trigonal Cu2AgF3 (space group P-3m1, #164) | r2SCAN | largest spin moment on one atom: 0.162 μB
Si2N2O (space group Cmc21) | PBE | lattice constant a: 8.963 Å | lattice constant b: 5.549 Å | lattice constant c: 4.897 Å | density: 2.732 g/cm³ | mean distance to the nearest neighbour: 1.677 Å; vs measured: a = 8.891, b = 5.478, c = 4.83 Å (diffraction, on the paper's own axes), density 2.84 g/cm³ (sinoite, calculated from X-ray cell)
TaRuO4 (space group P21/c) | PBE (remark: doubtful: it includes the strain energy of another functional's geometry) | energy of formation: -1.78 eV/atom
tiemannite (mercuric selenide) | BLYP+D3(BJ) | volume: 29.0 Å³/atom; vs measured: volume 28.07 Å³/atom (diffraction)